Crystal  Space group  Case  Method  Remark  Result  measured
α-CF4  C2/c  +1% biaxial strain in the (001) plane  evGW0@r2SCAN  -  computed bandgap energy 15.17 eV  -
tin zinc sulfide (SnZnS₂)  No. 164  -  DFT (PBEsol)  -  ρ_calc 5.221 g/cm³; mean NN distance 2.632 Å; a 3.730 Å; c 6.553 Å; mean distance d_avg of the 12 nearest atoms from the Zn site 3.064 Å  -
rock-salt NbC  Fm-3m  +3.38% shear strain between [110] and [001]  PBEsol+DMFT  -  largest persistent d-electron local moment in the paramagnet 0.035 μ_B; largest instantaneous d-shell moment m_inst 1.654 μ_B; quasiparticle mass enhancement factor m*/m_b 1.057  -
C₂H₁₂N₁₂O₄  No. 15  P = 3 GPa  r2SCAN+D3(BJ)  -  computed E_g^dir 2.240 eV  -
intermetallic TaRh₂Al₅  No. 8  -  r2SCAN meta-GGA  -  volume per atom 14.9 A^3/atom  -
barium yttrium tin oxide (Ba₂Y₂Sn₂O)  No. 139  -  MACE-MPA-0 (machine-learned potential)  -  E_f -1.44 eV per atom  -
intermetallic Ni₃Pd₂Cu  No. 164  P = 3 GPa  WC  -  density of states N(E) averaged over approximately E_F ± 0.2 eV 1.469 states/eV per atom; spin polarization near the Fermi level -69.75 %; maximum local spin moment 0.795 μ_B  -
Al₂GeO₂  No. 139  in the Sc₂GeO₂ lattice  AM05  -  computed bandgap energy 0.00 eV  -
In₂PbCl₂Br₂  No. 12  biaxial ε_∥ = +1.2%, (001) plane  HSE06 hybrid DFT  -  computed bandgap energy 2.25 eV  -
hafnium tin selenide (Hf₂SnSe₆)  No. 12  under +3.6% shear between [010] and [100]  B3PW91  -  computed E_g^dir 1.734 eV  -
C₁₈H₁₀Cl₂N₂O₄  No. 14  P = 6 GPa  SCAN+rVV10  -  volume per atom 8.2 A^3/atom  C18H10Cl2N2O4 (P21/c) at ambient pressure: volume 10.73 Å³/atom (305 K, diffraction)
Pb₃STeSe  No. 12  biaxial ε_∥ = +1.2%, (100) plane  r2SCAN meta-GGA  doubtful  hole effective mass (harmonic mean over directions) 0.151 m_0  -